Computed values

formula	symmetry	case	functional	remark	electron affinity [eV]	observed
monoclinic Sn2S3Se	Cm	nanosheet, 3 monolayers	r2SCAN+D3(BJ)	doubtful	5.10	-
rhombohedral CsRbH2(11-20) slab	R-3m	8.6 Å thick film	PBE+D4	-	0.76	-
orthorhombic germanium(II) selenide	-	nanosheet, 4 monolayers	LDA	-	3.99	GeSe (Pnma): electron affinity 4.27 eV (ionisation energy less the band gap)
monoclinic InSb3Se2Te4(010) slab	Cm	6.3 Å thick film	PBE	-	4.71	-
3R-molybdenum(IV) telluride	R3m	nanosheet, 3 monolayers	LDA	doubtful	4.15	MoTe2 (P63/mmc): electron affinity 4.14 eV (film, 5.6 nm, UPS valence edge combined with the Tauc gap)
PbSnSeTe	R3m	(11-20) surface, 8.8 Å film	PBE	-	3.81	-
Bi4Te3Se3	-	neutral tellurium-on-selenium antisite defect (3-fold site) in a sheet, 20 atoms/cell	PBE+D3(BJ)	doubtful	4.72	-
trigonal SrCdZnAs2(11-20) slab	P3m1	8.6 Å thick film	HSE06@PBE	-	3.09	-
HfTiS4	-	neutral hafnium-on-titanium antisite defect in a sheet, 36 atoms/cell	PBE	-	5.59	-
wurtzite boron monophosphide(10-10) slab	P63mc	13.8 Å thick film	PBEsol	-	4.54	-
trigonal Cd3Hg3S3TeSe2(10-10) slab	P31m	6.4 Å thick film	PBE	-	4.14	-
trigonal GaAlNP(11-20) slab	P3m1	8.6 Å thick film	WC	-	3.88	-